We ran PBEsol on fcc Ca (Fm-3m) (-1.5% uniaxial strain along [111]) and found that its calculated bandgap energy is 0.0 eV. In the lab, unstrained Ca (Fm-3m) shows a band gap of 0 eV (a metal, no gap). When tetragonal K1 Mg1 P1 (P4/nmm) is calculated with HSE06, the calculated bandgap energy is 2.5 eV. We ran r2SCAN on rhombohedral La1 O3 Y1 (R-3) and found that its calculated bandgap energy is 4.5 eV. We ran r2SCAN on MgZn5Te6 (P3m1) (-1.6% biaxial strain in the (10-10) plane) and found that its calculated bandgap energy is 1.8 eV. When tetragonal Ni1 Zn8 (I4/mmm) (at the lattice parameters of NiAg8) is calculated with PBEsol, the calculated bandgap energy is 0.0 eV. We ran HSE12s on orthorhombic Ag2 Nb1 Ta2 W1 (Cmmm) and found that its calculated bandgap energy is 0.0 eV. We ran HSE06 on rhombohedral Cl1 Na1 Se1 Sr1 (R3m) and found that its calculated bandgap energy is 3.7 eV. We ran GW (G₀W₀@r2SCAN) on rhombohedral Be3 Hg2 S5 (R3m) and found that its calculated bandgap energy is 2.0 eV. When tetragonal ordered Sn0.25Si0.25Ge0.5 (P-4m2) (under biaxial strain of -0.75% in the (001) plane) is calculated with PBE0, the calculated bandgap energy is 1.3 eV. We ran r2SCAN-L on rhombohedral Ga2 N1 (R-3m) and found that its calculated bandgap energy is 0.0 eV. When tetragonal Nb2 Pd1 Pt1 (P4/mmm) is calculated with rSCAN, the calculated bandgap energy is 0.0 eV. We ran PBE0 on triclinic Br2 Ni1 Se6 (P-1) (at the lattice parameters of PdSe6Br2) and found that its calculated bandgap energy is 2.5 eV. When FeSb2 (I4/mcm) (on the lattice of FeBi2) is calculated with PBEsol+SOC, the calculated bandgap energy is 0.0 eV. Experiment gives unstrained FeSb2 (Pnnm) a band gap of 0.05 eV. When TlSiP (R3m) (on the lattice of AlSiP) is calculated with HSE06, the calculated bandgap energy is 0.7 eV. When tetragonal Ge1 Pb4 S3 Se2 (I4mm) is calculated with DD-r2SCANH, the calculated bandgap energy is 1.0 eV. When rhombohedral Al1 B1 Ga3 P5 (R3m) (ε = -2.25% along [11-20], all other strain components zero) is calculated with r2SCANh, the calculated bandgap energy is 1.6 eV. When trigonal Ge1 Hf3 Sn2 (P3m1) is calculated with LAK, the calculated bandgap energy is 0.0 eV. When monoclinic In4 O8 Si1 (C2/m) is calculated with HSE06, the calculated bandgap energy is 2.8 eV. When trigonal C1 Ge5 Si2 (P3m1) is calculated with PBEsol, the calculated bandgap energy is 0.0 eV. We ran HSE12s on 8H-SiC (P63mc) and found that its calculated bandgap energy is 2.7 eV. Experimentally, it has a band gap of 2.86 eV (8H, indirect, exciton gap). When monoclinic As1 Ga1 In5 P1 Sb4 (Cm) (uniaxial strain ε = +0.5% along [100]) is calculated with PBEsol, the calculated bandgap energy is 0.0 eV. When tetragonal Ge1 In2 Te1 (I-42d) is calculated with r2SCAN, the calculated bandgap energy is 0.2 eV. We ran HSE06 on Ba2MgAu (P4/mmm) and found that its calculated bandgap energy is 0.0 eV. We ran PBEsol on ZrMo2N3 (R32) and found that its calculated bandgap energy is 0.0 eV.